Calculated properties

When ReCsSe4 (I4_1/amd, No. 141) is calculated with MACE-MPA-0+D3(BJ) (machine-learned potential), the volume is 34.7 Å³/atom.
In the lab, NbN (P-6m2) shows a volume of 10.44 Å³/atom (diffraction). When WC-type NbN (P-6m2) is calculated with SevenNet-0 (machine-learned potential), the volume is 11.1 Å³/atom.
When NiCoI4 (C2/m, No. 12) (+1% biaxial strain parallel to (100)) is calculated with rev-vdW-DF2, the volume is 28.1 Å³/atom.
When Li8S3O (Pm-3m, No. 221) is calculated with GGA-PBEsol, the volume is 13.3 Å³/atom.
We ran MACE-MPA-0 (machine-learned potential) on CrReS6 (P4/m) and found that its volume is 20.3 Å³/atom.
We ran WC on InGa5As3Bi3 (P3m1, No. 156) and found that its volume is 28.5 Å³/atom.
When ordered BaZr0.5Ti0.5O3 (P4/mmm, No. 123) (+1.5% biaxial strain parallel to (001)) is calculated with rigid-ion Morse (force field), the volume is 14.0 Å³/atom.
In experiments on BaSi2 (P-3m1), the volume is 25.20 Å³/atom (diffraction). When cubic barium disilicide (P4_132, No. 213) is calculated with GGA-PBEsol, the volume is 24.7 Å³/atom.
We ran SevenNet-l3i5 (machine-learned potential) on Ge2Si (P3m1, No. 156) (+3% biaxial strain parallel to (0001)) and found that its volume is 23.4 Å³/atom.
When AlGaInN3 (Imm2, No. 44) is calculated with GGA-PBE, the volume is 12.8 Å³/atom.
When SnLi2N2 (P-3m1, No. 164) (+1% uniaxial deformation along [0001]) is calculated with GGA-PBEsol, the volume is 10.1 Å³/atom.
When CuNi (P-6m2) is calculated with PET-OMat-S (machine-learned potential), the volume is 11.2 Å³/atom.